| formula | symmetry | system | lab value | method | remark | result |
|---|---|---|---|---|---|---|
| WCo6 | No. 139 | - | - | PBEsol | - | average volume per atom 11.1 A^3/atom |
| BiSc3N4 | No. 12 | - | - | PBE0 | - | calculated minimum vertical band gap 2.824 eV |
| NaLiBa2Bi2 | No. 189 | - | - | r2SCAN | - | calculated VBM–CBM gap 0.91 eV |
| CdHgPCl | No. 25 | (010) in-plane biaxial strain of -1.2% | - | PBE | - | electron effective mass m* 0.17 m0 |
| rocksalt yttrium nitride | - | - | band gap = 1.5 eV | B3PW91 | - | calculated VBM–CBM gap 1.39 eV |
| cesium tin(IV) iodide double perovskite | - | ε_[001] = -2%, uniaxial | - | HSE06 | - | calculated minimum vertical band gap 0.686 eV |
| NbZrSi2O8 | No. 82 | - | - | r²SCAN+rVV10 | doubtful | DOS within ~0.4 eV of E_F 0.235 states/eV per atom |
| HfO2 | C2/m | - | HfO2 (tetragonal, P42/nmc): density = 10010 kg/m³ | r2SCAN | - | theoretical density 8.138 g/cm^3; average nearest-neighbour interatomic distance 1.984 Å; a 13.08 Å; lattice parameter b 3.950 Å; unit-cell parameter c 6.961 Å; conventional unit cell angle β 107.1 ° |
| FeCo2Ni | P4/mmm | -1% biaxial strain in the (100) plane | - | EAM (force field) | - | E_strain 0.778 meV per atom; mean in-plane stress σ_∥ (positive = tensile) -1.373 GPa |
| LaSc2LuO6 | R3 | on the lattice of LaSc2BiO6 | - | PBEsol | - | lowest zone-center optical phonon frequency (negative if imaginary) 103.5 cm^-1 |
| defect chalcopyrite cadmium gallium selenide | - | (001) in-plane biaxial strain of +4.5% | unstrained CdGa2Se4 (I-4): electron mass = 0.14 m_e (single crystal, 13 K, analysis of measured exciton spectra) | LDA | - | electron effective mass m* 0.12 m0 |
| ordered Ga0.5Al0.5N | No. 156 | (11-20) in-plane biaxial strain of -1.6% | - | PBE | - | low-frequency dielectric constant 9.5 |
| ordered Sn0.5Ge0.5C7 | No. 115 | (001) in-plane biaxial strain of +1% | - | GFN1-xTB (tight binding) | - | calculated minimum vertical band gap 3.450 eV |
| IrCo2 | No. 156 | ε_[1-100] = -1%, uniaxial | - | PBE | - | net spin moment 0.00 μ_B/atom |
| MnRuGa2 | No. 123 | - | - | PBE | - | calculated VBM–CBM gap 0.00 eV |
| W3GeSi5 | No. 42 | ε_[001] = -2%, uniaxial | - | r2SCAN | - | average volume per atom 13.5 A^3/atom |